orthorhombic Ti2IrGa in Cmmm, no. 65 / DFT-r2SCAN / volume per atom 15 Å^3/atom
Cs2KSc3F12 in R-3m / DFT-r2SCAN / volume per atom 18 Å^3/atom
V2Ga in Cmcm / DFT-r2SCAN / volume per atom 14 Å^3/atom
tetragonal MgZr3Rh2 in P4mm, no. 99 / DFT-r2SCAN / volume per atom 19 Å^3/atom
monoclinic Y3Ni4Sn2 in C2/m, no. 12 / DFT-r2SCAN / volume per atom 19 Å^3/atom
monoclinic Co5PdTe12 in C2/m, no. 12 / r2SCAN+rVV10 / volume per atom 23 Å^3/atom
C10H8Br4Cu2S8 in P21/c / r2SCAN+rVV10 / volume per atom 16 Å^3/atom
tetragonal MnCoZnGa in I-42m, no. 121 / DFT-r2SCAN / volume per atom 13 Å^3/atom
monoclinic Na4Ag3Br8 in C2/m, no. 12 / r2SCAN+rVV10 / volume per atom 25 Å^3/atom
orthorhombic La3Pd2Zn9 in Immm, no. 71 / DFT-r2SCAN / volume per atom 19 Å^3/atom
triclinic Na3AlF7 in P-1, no. 2 / DFT-r2SCAN / volume per atom 12 Å^3/atom
Sc7GaI12 in R-3 / r2SCAN+rVV10 / volume per atom 32 Å^3/atom
IrPtSi2 in Pmc21 / DFT-r2SCAN / volume per atom 15 Å^3/atom
triclinic C18H13Br in P-1, no. 2 / r2SCAN+rVV10 / volume per atom 10 Å^3/atom
EuAg3P2S8 in C2/c / DFT-r2SCAN / volume per atom 23 Å^3/atom
tetragonal RuRh2Pt in I4/mmm, no. 139 / DFT-r2SCAN / volume per atom 14 Å^3/atom
rhombohedral Ni2Te3 in R-3m, no. 166 / r2SCAN+rVV10 / volume per atom 21 Å^3/atom
cubic ZrVZn4 in F-43m, no. 216 / DFT-r2SCAN / volume per atom 15 Å^3/atom
InPO4 in I41/amd / DFT-r2SCAN / volume per atom 11 Å^3/atom; vs measured: InPO4 (Cmcm): volume = 11.75 Å³/atom (diffraction)
monoclinic C2H5ClN4 in P21/c, no. 14 / r2SCAN+rVV10 / volume per atom 11 Å^3/atom; vs measured: volume = 11.48 Å³/atom (293 K, diffraction)
monoclinic Sr2CrO4 in P21/m, no. 11 / r2SCAN+U / volume per atom 15 Å^3/atom; vs measured: Sr2CrO4 (Pna21): volume = 14.80 Å³/atom (diffraction)
CuNiSbS4 in Imma / DFT-r2SCAN / volume per atom 18 Å^3/atom
monoclinic CH5NaO6P2 in P21/c, no. 14 / r2SCAN+rVV10 / volume per atom 10 Å^3/atom; vs measured: volume = 10.54 Å³/atom (293 K, diffraction)
tetragonal Sc2MgAl9 in P4/mmm, no. 123 / DFT-r2SCAN / volume per atom 17 Å^3/atom